C18H12F4I2N2 (P-1): theory against experiment

### Volume
| source | value | notes |
|---|---|---|
| r2SCAN+rVV10 | 11.53 Å³/atom | calculated |
| experiment | 12.50 Å³/atom | 296 K, diffraction |
| experiment | 12.51 Å³/atom | 296 K, diffraction |